Computed values

formula, space group, method, remark, calculated band gap [eV], experiment
La18Ni12O41, Cm, HSE06, -, 1.47, -
YCu₃Al₂, "P6/mmm, no. 191", r2SCAN, -, 0.00, -
V₃N₂, "R3̄c, no. 167", HSE06, -, 0.00, -
RaCo₂(AsO₄)₂, "R3̄, no. 148", r²SCAN+U, -, 2.85, -
Mg₂CoO₄, "Fd3̄m, no. 227", HSE06, -, 2.58, -
Fr6Co2O5, Cm, HSE06, -, 2.08, -
Ag₂Ni₂F₇, "Fd3̄m, no. 227", HSE06, -, 0.00, -
Hf₂VPt, "P4/mmm, no. 123", r2SCAN, -, 0.00, -
Rb₃Cu₂MgBr₉, "P3̄m1, no. 164", HSE06, -, 0.15, -
NaSb₂F₇·H₂O, "P2₁/c, no. 14", r2SCAN, -, 5.06, -
Rb2Na3Br5, C2/m, HSE06, -, 5.23, -
C13H14Cl2CoN2, Imm2, HSE06, -, 3.57, -
C₇H₅Cl₅OTi, "P1̄, no. 2", r²SCAN+rVV10, -, 2.27, -
CsPr2Ag3Te5, Cmcm, HSE06, 4f levels left out, 1.54, -
ThRh2Si2, I4/mmm, r2SCAN, -, 0.00, -
Mg₂Pt₅Ge, "Pbam, no. 55", HSE06, -, 0.00, -
Ba₃Cu₂Zn₂As₄, "P3̄m1, no. 164", HSE06, -, 0.42, -
TlCaGaO₄, "Cmcm, no. 63", HSE06, -, 2.21, -
Ra₂CuMn(P₂O₇)₂, "P1, no. 1", r²SCAN+U, -, 0.67, -
ruthenium monosilicide, "P2₁/c, no. 14", HSE06, -, 0.00, RuSi (P213): band gap = 0.31 eV (activated resistivity)
Fr₂AgNiF₆, "I4/mmm, no. 139", HSE06, -, 1.77, -
Cs₃Pb₂Cl₄F₃, "Imm2, no. 44", r²SCAN+rVV10, -, 3.58, -
Ba₅Bi₂P, "C2/c, no. 15", HSE06, -, 0.00, -
Cs₄GaI₅, "I4, no. 79", r²SCAN+rVV10, -, 3.55, -
scheelite-type zirconium orthogermanate, -, GW (G0W0@r²SCAN), -, 6.33, -
Pb₄RhSb₃O₁₃, "R3m, no. 160", r2SCAN, -, 0.39, -
manganese(III) arsenate, "Pnc2, no. 30", HSE06, -, 2.01, -
NaAgReCl₆, "P3̄1c, no. 163", HSE06, -, 2.75, -
BiCuO(AsO₄), "P1̄, no. 2", HSE06, -, 3.87, -
YCrTiO₆, "Cc, no. 9", r²SCAN+U, -, 0.77, -
CrCoH, "Pmma, no. 51", r2SCAN, -, 0.00, -
Tl₅ICl₄, "C2/m, no. 12", HSE06, -, 2.88, -